Computed values

copper gallium oxide in R3m, -1.2% biaxial strain in the (10-10) plane / DFT-LDA / cell volume per atom 11.3 Å³ per atom [expt.: unstrained CuGaO2 (R-3m): volume = 11.32 Å³/atom (diffraction)]
indium chromium oxide (In$_2$CrO$_6$) in P-31m, -1.5% uniaxial strain along [0001] / MACE-MPA-0+D3(BJ) (machine-learned potential) / cell volume per atom 11.8 Å³ per atom
chromium molybdenum nitride (CrMoN$_2$) in P-3m1 / PET-OMat-S (machine-learned potential) / cell volume per atom 9.3 Å³ per atom
indium gallium nitride (In$_2$GaN$_3$) in P3m1 / GFN1-xTB (tight binding) / cell volume per atom 15.7 Å³ per atom
TlGaSSe in P-6m2 / rVV10 / cell volume per atom 27.4 Å³ per atom
intermetallic AuTl$_3$ in Pm-3n / optB88-vdW / cell volume per atom 28.0 Å³ per atom
HfNb2VC4 in R3m, -0.5% biaxial strain in the (0001) plane / MACE-MPA-0 (machine-learned potential) / cell volume per atom 11.0 Å³ per atom
hafnium tin oxide (HfSn$_3$O$_8$) in P-42m, at 4 GPa / PET-OMAD-S (machine-learned potential) / cell volume per atom 11.0 Å³ per atom
iridium palladium silicide (IrPdSi$_2$) in P2$_1$/m / DFT-LDA / cell volume per atom 14.2 Å³ per atom
stannic oxide in P6$_2$22 / PBEsol+D3(BJ) / cell volume per atom 22.1 Å³ per atom [expt.: SnO2 (P42/mnm): volume = 11.92 Å³/atom (diffraction)]
lead bismuth telluride (PbBi$_2$Te$_4$) in I-4m2 / PET-OMat-S (machine-learned potential) / cell volume per atom 37.2 Å³ per atom
β-tin(IV) nitride in P6$_3$/m / GGA-PBEsol / cell volume per atom 16.6 Å³ per atom
Fe2Pt2Co3 in I4/mmm / GGA-PBE / cell volume per atom 12.7 Å³ per atom
Hg2SeTe in R3m, +1% uniaxial strain along [0001] / PBE+D3 / cell volume per atom 32.5 Å³ per atom
CoCu in Cmmm, at 10 GPa / GGA-PBEsol / cell volume per atom 10.5 Å³ per atom
In2GaAlP4 in I-4, -1% biaxial strain in the (100) plane / GGA-PBEsol / cell volume per atom 22.4 Å³ per atom